Computed values

Ag₂EuO₂ [I4₁/amd]
functional: PBE+U
volume: 17.3 Å³ per atom

Fe₄Mn₈Gd [I4/mmm]
functional: PBE+U
volume: 12.7 Å³ per atom

TaNbCo4 [R-3m], +3% biaxial strain in the (0001) plane
functional: MACE-MPA-0 (machine-learned potential)
volume: 13.2 Å³ per atom

tetragonal TiBaO₃, under biaxial strain of +1% in the (110) plane
functional: BLYP
remark: doubtful: it relaxed to a cell whose proportions differ from the given one's by over 8%
volume: 14.7 Å³ per atom
experimental value: unstrained TiBaO3 (P4mm): volume 12.86 Å³/atom (diffraction)

NbTaLi₁₆P₈O [R3]
functional: GGA-PBEsol
volume: 15.7 Å³ per atom

Al₂GaInN₄ [P4̄m2]
functional: LDA
volume: 11.6 Å³ per atom

SnGeSi₂O₈ [P3], at a pressure of 4 GPa
functional: PET-OMat-S (machine-learned potential)
volume: 17.0 Å³ per atom

TiO₂ [P3₂21], -0.8% strain applied along the [11̄00] axis
functional: GFN1-xTB (tight binding)
volume: 17.0 Å³ per atom
experimental value: unstrained TiO2 (P42/mnm): volume 10.38 Å³/atom (diffraction)

Ag5In3Bi4 [Pmm2]
functional: GGA-PBE
remark: doubtful: it relaxed to a cell whose proportions differ from the given one's by over 8%
volume: 25.4 Å³ per atom

TaWC2 [P3m1]
functional: GGA-PBE
volume: 13.5 Å³ per atom

Ni2AsBr [P-4m2], +3.6% uniaxial strain along [100]
functional: AM05+U
volume: 18.0 Å³ per atom

RbLiS2 [P3m1]
functional: PET-OMat-S (machine-learned potential)
volume: 27.5 Å³ per atom

BiSb3Se2Te4 [R3m], +3% biaxial strain in the (0001) plane
functional: PBE+D3(BJ)
volume: 30.9 Å³ per atom

delta′-Ti₂N
functional: GGA-PBEsol
volume: 12.3 Å³ per atom
experimental value: volume 12.58 Å³/atom (diffraction)

In₂AgNaS₄ [C2/m], at a pressure of 1 GPa
functional: PET-OMat-S (machine-learned potential)
volume: 20.9 Å³ per atom

CoY₃B₇ [Cmcm]
functional: GGA-PBE
volume: 11.3 Å³ per atom

IrCu2Al [R3m], at 2.5 GPa
functional: GGA-PBEsol
volume: 12.5 Å³ per atom

PbSnSSe [P3m1]
functional: LDA
volume: 32.3 Å³ per atom

FeNaF₄ [P2₁/c]
functional: PBE+U
volume: 13.6 Å³ per atom
experimental value: volume 12.99 Å³/atom (diffraction)

La2IrSn4 [Amm2], +3% biaxial strain in the (010) plane
functional: SevenNet-0 (machine-learned potential)
volume: 28.0 Å³ per atom

Ge2As2Te5 [P-3m1], -1% uniaxial strain along [11-20]
functional: rev-vdW-DF2
volume: 27.5 Å³ per atom

CoCr₂MnGe₂ [P3m1]
functional: SevenNet-l3i5 (machine-learned potential)
remark: not the ground state
volume: 12.4 Å³ per atom

Ga₂NAs [P3m1], under biaxial strain of -1% in the (101̄0) plane
functional: PET-OMAD-S (machine-learned potential)
volume: 16.5 Å³ per atom

Mo₄Ti₃ZrSi₈ [C2]
functional: GGA-PBEsol
volume: 15.0 Å³ per atom

Hf2ZrCN [R3m]
functional: r²SCAN
volume: 14.7 Å³ per atom

rock-salt CrN [Fm3̄m]
functional: PET-OMat-S (machine-learned potential)
remark: not the ground state
volume: 8.8 Å³ per atom
experimental value: volume 8.92 Å³/atom (diffraction)

AlGa₂In₂Sb₅ [C222₁]
functional: PET-OMAD-S (machine-learned potential)
volume: 31.0 Å³ per atom

NbTaSe₅ [I4mm]
functional: GGA-PBE
volume: 40.3 Å³ per atom

Al₂PAs [R3m], under biaxial strain of -1.2% in the (112̄0) plane
functional: GFN1-xTB (tight binding)
volume: 21.1 Å³ per atom

Pb2Si3C3Sn2 [R3m]
functional: r²SCAN
volume: 18.6 Å³ per atom

NbIr₂RuO₈ [Imm2]
functional: GGA-PBEsol
volume: 10.9 Å³ per atom

Ni₃HfB₄ [P6₃/m]
functional: GGA-PBE
volume: 9.4 Å³ per atom